Simulation summary

## orthorhombic AgCuSe (space group Cmcm)
MACE-MPA-0+D3(BJ) (machine-learned potential) results
heat of formation: -0.02 eV atom⁻¹

## rhombohedral CdZnGe2O6 (space group R3)
DFT-PBEsol results
electron effective mass: 0.19 m_e

## trigonal WMoSe2Te2 (space group P3m1), (0001) plane strained biaxially by +2.25%, remaining dimensions unchanged
DFT (LDA) results
calculated smallest direct gap: 0.975 eV

## MoReSe4, sheet, -0.75% biaxial strain in its plane
PW91 results
WF: 4.31 eV

## orthorhombic ScGa2AlN4 (space group Cmm2)
MACE-MPA-0 (machine-learned potential) results
maximum phonon frequency at Γ (simulation cell): 657.5 cm^-1
configurational energy (P4mm ordering taken as zero): -13.29 meV atom⁻¹

## orthorhombic ZnCoGaO4 (space group Imma)
DFT-r2SCAN results
net magnetization: 0.00 μB per atom

## monoclinic ScGaO3 (space group Cm), under biaxial strain of -2.4% in the (010) plane
DFT-r2SCAN results
average in-plane stress (tensile positive): -8.588 GPa

## trigonal Al3PAsSb (space group P3m1), ε_[11-20] = +2%, uniaxial
PBE0 results
calculated band gap: 1.76 eV

## Zr3Si3N8 (space group P-6)
DFT-PBEsol results
density: 4.123 g/cm^3
mean distance to the closest neighbouring atom: 1.833 Å
unit-cell parameter a: 8.335 Å
lattice parameter c: 3.146 Å
average distance from the Zr site to its 4 nearest neighbors: 2.036 Å

## trigonal InB2Sb3 (space group P3m1), external pressure of 1.5 GPa
DFT-r2SCAN results
density: 6.172 g/cm^3
mean distance to the closest neighbouring atom: 2.367 Å
average distance from the B site to its 4 nearest neighbors: 2.233 Å

## α-SnO, (001) plane strained biaxially by -2.25%, remaining dimensions unchanged
PBE+D3(BJ) results
remark: without LO-TO splitting
maximum zone-center phonon frequency (no LO-TO splitting): 490 cm^-1

## tetragonal FeNi6Al (space group P4/mmm)
SevenNet-0 (machine-learned potential) results
heat of formation: -0.23 eV atom⁻¹

## Cs4SnTeS3 (space group R3m)
DFT-PBEsol results
volume: 40.0 A^3/atom

## monoclinic GaAl3O6 (space group Cm)
PW91 results
volume: 10.1 A^3/atom

## tetragonal Ba2AlNbO6 (space group P4/mmm), lattice parameters set to Pb2AlNbO6 values
DFT-PBE results
C33: 290.6 GPa
C44: 128.9 GPa

## cubic KHgCl3 (space group Pm-3m)
PET-OMAD-S (machine-learned potential) results
volume: 28.4 A^3/atom

## Ag2AuSn (space group Pm)
DFT-r2SCAN results
N(E) within ~0.2 eV of EF: 0.275 states/eV per atom

## Ag3Cu3Sn2 (space group Pm)
DFT-r2SCAN results
remark: doubtful: it includes the strain energy of another functional's geometry
heat of formation: 0.10 eV atom⁻¹

## tetragonal LaAgSb2 (space group P4/nmm), under biaxial strain of +1.2% in the (100) plane
DFT-r2SCAN results
remark: doubtful
N(E) within ~0.2 eV of EF: 0.193 states/eV per atom

## monoclinic In5Ga3Te3Se5 (space group Cm)
DFT (LDA) results
remark: doubtful: it includes the strain energy of another functional's geometry
heat of formation: -0.39 eV atom⁻¹

## NiO, nanosheet, +2% equibiaxial in-plane strain
MS2 results
calculated band gap: 0.00 eV

## LaNaTi2O6 (space group P4/mmm)
HSE03 results
calculated band gap: 3.15 eV

## CaZrPd4Bi2 (space group R-3m), at 2 GPa
SevenNet-l3i5 (machine-learned potential) results
volume: 20.6 A^3/atom

## AlN (space group F-43m)
PBE+D3(BJ) results
G_Hill: 123.3 GPa
VRH-averaged elastic modulus E: 305.9 GPa
C11: 286.2 GPa
C12: 151.5 GPa
C44: 184.6 GPa
observed: AlN (P63mc): shear modulus = 127 GPa (ceramic, hot pressed, 1% porosity); AlN (hexagonal, P63mc): Young's modulus = 308 GPa (ceramic)

## ilmenite-type ZnSnO3 (space group R-3)
DFT-PBE results
heat of formation: -1.48 eV atom⁻¹

## Mn2NiGaN (space group P4/mmm)
SevenNet-l3i5 (machine-learned potential) results
remark: without LO-TO splitting
maximum zone-center phonon frequency (no LO-TO splitting): 500 cm^-1

## 3C-SiC (space group F-43m)
PET-OMat-S (machine-learned potential) results
remark: without LO-TO splitting
maximum zone-center phonon frequency (no LO-TO splitting): 777 cm^-1
observed: highest zone-centre phonon = 797.5 cm⁻¹ (3C (zinc blende), 292 K, FTIR reflectance)

## orthorhombic InGaAlSb3 (space group Imm2), (100) plane strained biaxially by +2%, remaining dimensions unchanged
DFT-PBEsol results
strain energy per atom: 8.365 meV atom⁻¹
average in-plane stress (tensile positive): 2.110 GPa

## Li3Hg (space group Pm-3m)
DFT-PBEsol results
volume: 17.1 A^3/atom
observed: Li3Hg (Fm-3m): volume = 17.65 Å³/atom (diffraction)

## rhombohedral MgNi3O4 (space group R-3m), external pressure of 6 GPa
DFT-PBEsol results
unit-cell parameter a: 5.802 Å
lattice parameter c: 7.079 Å
density: 6.382 g/cm^3
mean distance to the closest neighbouring atom: 2.049 Å
shortest Ni–neighbor distance in the first coordination shell: 2.049 Å
longest Ni bond length in the first coordination shell: 2.049 Å

## orthorhombic Zr4CN3 (space group Cmmm)
DFT-PBEsol results
density: 7.229 g/cm^3
mean distance to the closest neighbouring atom: 2.285 Å
unit-cell parameter a: 6.482 Å
cell parameter along the b axis: 9.161 Å
lattice parameter c: 3.241 Å
average distance from the Zr site to its 6 nearest neighbors: 2.291 Å

## trigonal K2LiFeF6 (space group P-3m1)
DFT-PBE results
remark: without LO-TO splitting
maximum zone-center phonon frequency (no LO-TO splitting): 573 cm^-1